DFT results

cesium germanium trichloride (CsGeCl<sub>3</sub>) [Pm-3m, cubic], on the lattice of CsGeBr3 by rev-vdW-DF2 (remark: without LO-TO splitting) → highest Γ-point phonon frequency 99 cm⁻¹ [observed: unstrained CsGeCl3 (R3m): highest zone-centre phonon 237 cm⁻¹ (powder, unpolarised Raman)]
bismuth selenochloride (BiSeCl) [Pnma, orthorhombic] by PBE (remark: without LO-TO splitting) → highest Γ-point phonon frequency 210 cm⁻¹
TlAgHfMg [F-43m, cubic] by r2SCAN (remark: without LO-TO splitting) → highest Γ-point phonon frequency 206 cm⁻¹
CoAuAl6 [P-6m2] by PET-OMat-S (machine-learned potential) (remark: without LO-TO splitting) → highest Γ-point phonon frequency 387 cm⁻¹
3R-CaSi2 [R-3m], -2.4% biaxial strain in the (0001) plane by PBEsol (remark: without LO-TO splitting) → highest Γ-point phonon frequency 439 cm⁻¹ [observed: unstrained CaSi2 (layered Zintl phase, R-3m): highest zone-centre phonon 415 cm⁻¹ (powder, Raman spectroscopy)]
hexagonal-diamond Ge [P63/mmc], +1% uniaxial strain along [11-20] by Tersoff (force field) (remark: without LO-TO splitting) → highest Γ-point phonon frequency 329 cm⁻¹ [observed: unstrained Ge (4-layer polytype, P63/mmc): highest zone-centre phonon 299 cm⁻¹ (powder, Raman)]
CoNaCs<sub>2</sub>F<sub>6</sub> [Fm-3m, cubic] by PET-OMat-S (machine-learned potential) (remark: without LO-TO splitting) → highest Γ-point phonon frequency 454 cm⁻¹
CdHgSSe [Pmm2, orthorhombic] by PBE (remark: without LO-TO splitting) → highest Γ-point phonon frequency 234 cm⁻¹
ReVNb<sub>2</sub> [P2/m, monoclinic], +2% uniaxial strain along [010] by PET-OMat-S (machine-learned potential) (remark: without LO-TO splitting) → highest Γ-point phonon frequency 282 cm⁻¹
Sn<sub>3</sub>Ge [P-4m2, tetragonal], -0.8% biaxial strain in the (001) plane by PBE (remark: without LO-TO splitting) → highest Γ-point phonon frequency 200 cm⁻¹
AlYSc<sub>2</sub>N<sub>4</sub> [C2/m, monoclinic] by PET-OMat-S (machine-learned potential) (remark: without LO-TO splitting) → highest Γ-point phonon frequency 651 cm⁻¹
hcp nickel [P6<sub>3</sub>/mmc, hexagonal] by MACE-MPA-0 (machine-learned potential) (remark: without LO-TO splitting) → highest Γ-point phonon frequency 284 cm⁻¹
V<sub>2</sub>Ti<sub>4</sub>CN [P-3m1, trigonal] by SevenNet-0 (machine-learned potential) (remark: without LO-TO splitting) → highest Γ-point phonon frequency 590 cm⁻¹
Ga₄TeSeS₂ [Fmm2] by MACE-MPA-0 (machine-learned potential) (remark: without LO-TO splitting) → highest Γ-point phonon frequency 338 cm⁻¹
Ti<sub>2</sub>LuCsO<sub>6</sub> [P4/mmm, tetragonal] by MACE-MPA-0 (machine-learned potential) (remark: without LO-TO splitting) → highest Γ-point phonon frequency 801 cm⁻¹
TlCs<sub>4</sub>F<sub>5</sub> [C2/m, monoclinic] by SevenNet-l3i5 (machine-learned potential) (remark: without LO-TO splitting) → highest Γ-point phonon frequency 202 cm⁻¹